DFT results

HSE06@PBE predicts that SbPO5 (Cc) has a calculated lowest direct bandgap of 3.223 eV.
HSEsol predicts that chalcopyrite-type zinc tin antimonide has a calculated lowest direct bandgap of 0.425 eV. As measured, it has a band gap of 0.4 eV (chalcopyrite, 298 K).
GW (G0W0@PBEsol) predicts that GeBiSb3Te7 (P3m1) ((0001)-plane biaxial strain: +3%) (remark: doubtful: the step to a band edge, which was taken from another method's bands, may not hold here) has a calculated lowest direct bandgap of 0.205 eV.
HSE06 gives ordered GaP0.25As0.75 (P-4m2) a calculated lowest direct bandgap of 1.502 eV. Experimentally, GaP0.25As0.75 (alloy, F-43m) has a band gap of 1.72 eV (film, photoluminescence).
GW (G0W0@PBE) gives Ge2BiScS5 (P3m1) (constrained to the Ge2BiGaS5 lattice) a calculated lowest direct bandgap of 1.128 eV.
BLYP gives hafnium germanate (P-4m2) a calculated lowest direct bandgap of 1.081 eV.
HSE06@PBE gives potassium hexafluoroantimonate(V) (P4_2/mcm) a calculated lowest direct bandgap of 7.506 eV.
WC gives Ba2CaTi3O9 (Amm2) a calculated lowest direct bandgap of 2.639 eV.
GGA-PBEsol gives Mg2SiO4 (Fd-3m) a calculated lowest direct bandgap of 4.880 eV. Experimentally, Mg2SiO4 (forsterite, Pnma) has a band gap of 8.7 eV (300 K, normal-incidence specular reflectance).
mBJ gives KLiTe (P4/nmm) ((001)-plane biaxial strain: +1%) a calculated lowest direct bandgap of 3.867 eV.
GGA-PBEsol predicts that sulvanite-type copper niobium sulfide has a calculated lowest direct bandgap of 2.104 eV.
rev-vdW-DF2 predicts that Ga2TeSe (R3m) (-1.2% biaxial strain in the (0001) plane) has a calculated lowest direct bandgap of 0.439 eV. Measurements on GaTe0.5Se0.5 (alloy, monoclinic, C2/m) find a band gap of 1.8 eV (nanostructure, photoluminescence).
GLLB-SC gives petedunnite (CaZnSi2O6) (C2/c) a calculated lowest direct bandgap of 7.423 eV.
r²SCAN predicts that SnSi11 (Cm) has a calculated lowest direct bandgap of 0.277 eV.
GLLB-SC predicts that Hf2ZrTiS8 (P2/m) (-3% biaxial strain in the (001) plane) has a calculated lowest direct bandgap of 0.719 eV.
GGA-PBEsol predicts that TiSn3O8 (Pmmm) (constrained to the HfSn3O8 lattice) has a calculated lowest direct bandgap of 0.803 eV.